DFT results

Ni (nickel)
functional: r²SCAN
electronic DOS in a window of about ±0.2 eV centered on the Fermi energy: 1.222 states/eV per atom
mean carrier speed at the Fermi energy: 3.561 10⁵ m/s
electron spin polarization in an energy window around E$_F$: -77.09 %
VRH shear modulus G: 109.2 GPa
E$_{VRH}$: 280.8 GPa
second-order elastic constant C$_{11}$: 310.3 GPa
measured: shear modulus 76 GPa (fcc), Young's modulus 207 GPa (bulk), C11 247 GPa (cubic, single crystal, 298 K)

PdRuSi (P-62m), +2% biaxial strain in the (0001) plane
functional: GGA-PBE
electronic DOS in a window of about ±0.2 eV centered on the Fermi energy: 0.960 states/eV per atom
electron spin polarization in an energy window around E$_F$: -5.57 %
maximum local spin moment: 0.148 μB

LaSc (#123), under biaxial strain of +2% in the (001) plane
functional: DFT-LDA
electronic DOS in a window of about ±0.2 eV centered on the Fermi energy: 1.059 states/eV per atom
mean carrier speed at the Fermi energy: 4.137 10⁵ m/s

CaMnSn (P4/nmm)
functional: LAK
remark: not the ground state
electronic DOS in a window of about ±0.2 eV centered on the Fermi energy: 0.562 states/eV per atom
electron spin polarization in an energy window around E$_F$: -39.48 %
maximum local spin moment: 3.969 μB

SnSeTe (#156), in the PtSeTe lattice
functional: r²SCAN
electronic DOS in a window of about ±0.2 eV centered on the Fermi energy: 0.340 states/eV per atom

Pt3PdGe2Si2 (Pm), +1.6% uniaxial strain along [001]
functional: GGA-PBEsol
electronic DOS in a window of about ±0.2 eV centered on the Fermi energy: 0.255 states/eV per atom
elastic strain energy: 1.693 meV/atom
stress along the uniaxial loading direction (positive for tension): 2.398 GPa

ScAuCdAl (#216)
functional: r²SCAN
electronic DOS in a window of about ±0.2 eV centered on the Fermi energy: 0.304 states/eV per atom
mean carrier speed at the Fermi energy: 7.958 10⁵ m/s

AgCu$_2$Sn (#31), under biaxial strain of +0.5% in the (001) plane
functional: DFT-LDA
electronic DOS in a window of about ±0.2 eV centered on the Fermi energy: 0.287 states/eV per atom

cubic perovskite lanthanum orthoferrite
functional: r²SCAN
electronic DOS in a window of about ±0.2 eV centered on the Fermi energy: 0.306 states/eV per atom
electron spin polarization in an energy window around E$_F$: -37.83 %
maximum local spin moment: 3.613 μB
measured: LaFeO3 (orthorhombic perovskite, Pnma): ordered moment 3.9 μB (for Fe)

Ti$_3$Co$_3$GeSi$_2$ (#189), 12 GPa
functional: DFT-LDA
electronic DOS in a window of about ±0.2 eV centered on the Fermi energy: 0.698 states/eV per atom

FeRhPdSn (F-43m), at 15 GPa
functional: LAK
electronic DOS in a window of about ±0.2 eV centered on the Fermi energy: 0.642 states/eV per atom
mean carrier speed at the Fermi energy: 3.865 10⁵ m/s
electron spin polarization in an energy window around E$_F$: -39.04 %
maximum local spin moment: 3.255 μB

InAuSe (P4/mmm)
functional: WC
remark: doubtful
electronic DOS in a window of about ±0.2 eV centered on the Fermi energy: 0.518 states/eV per atom
mean carrier speed at the Fermi energy: 6.416 10⁵ m/s

BaLaTi$_2$O$_6$ (#225), strained +2.25% in shear between [001] and [110]
functional: DFT-LDA
electronic DOS in a window of about ±0.2 eV centered on the Fermi energy: 0.244 states/eV per atom
elastic strain energy: 1.955 meV/atom
shear component of the stress tensor: 2.321 GPa

Sr$_2$GaAl$_2$Ge (#25), under biaxial strain of +1.5% in the (100) plane
functional: LAK
electronic DOS in a window of about ±0.2 eV centered on the Fermi energy: 0.275 states/eV per atom

Sc$_2$MoN$_2$O$_2$ (#187), in the Y$_2$MoN$_2$O$_2$ lattice
functional: RPBE
electronic DOS in a window of about ±0.2 eV centered on the Fermi energy: 0.214 states/eV per atom

Pt$_2$CuAl (#119), in the Ag$_2$CuAl lattice
functional: GGA-PBE
electronic DOS in a window of about ±0.2 eV centered on the Fermi energy: 0.404 states/eV per atom
mean carrier speed at the Fermi energy: 6.542 10⁵ m/s

In$_3$Pb$_2$Se$_2$ (#166)
functional: PW91
electronic DOS in a window of about ±0.2 eV centered on the Fermi energy: 0.584 states/eV per atom

gamma′-Fe4C (Pm-3m), +2.4% uniaxial strain along [110], other dimensions held
functional: GGA-PBE
electronic DOS in a window of about ±0.2 eV centered on the Fermi energy: 1.080 states/eV per atom
electron spin polarization in an energy window around E$_F$: -61.48 %
maximum local spin moment: 2.809 μB
stress along the uniaxial loading direction (positive for tension): 5.928 GPa

MoWN$_2$ (#187), +2.4% biaxial (10-10) strain at constant perpendicular cell length
functional: r²SCAN
electronic DOS in a window of about ±0.2 eV centered on the Fermi energy: 0.562 states/eV per atom

PbTaNb$_2$O$_6$ (#38)
functional: GGA-PBE
remark: doubtful
electronic DOS in a window of about ±0.2 eV centered on the Fermi energy: 0.333 states/eV per atom

RuPt (P-6m2), -1.5% biaxial strain in the (11-20) plane
functional: optB88-vdW
electronic DOS in a window of about ±0.2 eV centered on the Fermi energy: 1.392 states/eV per atom
mean carrier speed at the Fermi energy: 3.517 10⁵ m/s
elastic strain energy: 8.254 meV/atom
average in-plane stress (tensile positive): -5.839 GPa

AgAl3 (P4/mmm), -3% biaxial strain in the (001) plane, other dimensions held
functional: GGA-PBEsol
remark: doubtful
electronic DOS in a window of about ±0.2 eV centered on the Fermi energy: 0.335 states/eV per atom
mean carrier speed at the Fermi energy: 9.946 10⁵ m/s

WVS2Se2 (P3m1, No. 156), under biaxial strain of -1% in the (0001) plane
functional: SCAN
electronic DOS in a window of about ±0.2 eV centered on the Fermi energy: 0.107 states/eV per atom
electron spin polarization in an energy window around E$_F$: -55.88 %
maximum local spin moment: 0.985 μB

RuCu$_3$ (#65), in the CoCu$_3$ lattice
functional: GGA-PBEsol
remark: doubtful
electronic DOS in a window of about ±0.2 eV centered on the Fermi energy: 0.383 states/eV per atom

TaWC (#156)
functional: r²SCAN
electronic DOS in a window of about ±0.2 eV centered on the Fermi energy: 0.319 states/eV per atom
mean carrier speed at the Fermi energy: 6.962 10⁵ m/s
VRH shear modulus G: 173.3 GPa
E$_{VRH}$: 435.9 GPa
second-order elastic constant C$_{11}$: 539.3 GPa
second-order elastic constant C$_{12}$: 147.6 GPa

CaSn$_2$Sb$_2$ (#164)
functional: GGA-PBEsol
electronic DOS in a window of about ±0.2 eV centered on the Fermi energy: 0.584 states/eV per atom

In$_2$PSb (#156), under biaxial strain of +0.5% in the (0001) plane
functional: PBE+D3
electronic DOS in a window of about ±0.2 eV centered on the Fermi energy: 0.050 states/eV per atom

SiC (silicon carbide) (#25), under biaxial strain of +2.4% in the (010) plane
functional: TPSS
electronic DOS in a window of about ±0.2 eV centered on the Fermi energy: 0.145 states/eV per atom

TaNbCN (#156), +1.2% axial strain in the [0001] direction
functional: r²SCAN
electronic DOS in a window of about ±0.2 eV centered on the Fermi energy: 0.509 states/eV per atom
mean carrier speed at the Fermi energy: 3.805 10⁵ m/s
elastic strain energy: 3.839 meV/atom
stress along the uniaxial loading direction (positive for tension): 9.141 GPa

HfZr (P-6m2), -1.5% biaxial strain in the (0001) plane
functional: WC
electronic DOS in a window of about ±0.2 eV centered on the Fermi energy: 1.010 states/eV per atom
mean carrier speed at the Fermi energy: 3.153 10⁵ m/s

TiWN (#8), under biaxial strain of -2.25% in the (001) plane
functional: rev-vdW-DF2
electronic DOS in a window of about ±0.2 eV centered on the Fermi energy: 0.358 states/eV per atom

MnCo$_4$Ni$_3$ (#115), -2% axial strain in the [001] direction
functional: GGA-PBE
electronic DOS in a window of about ±0.2 eV centered on the Fermi energy: 1.006 states/eV per atom
maximum local spin moment: 3.005 μB
elastic strain energy: 2.306 meV/atom
stress along the uniaxial loading direction (positive for tension): -3.019 GPa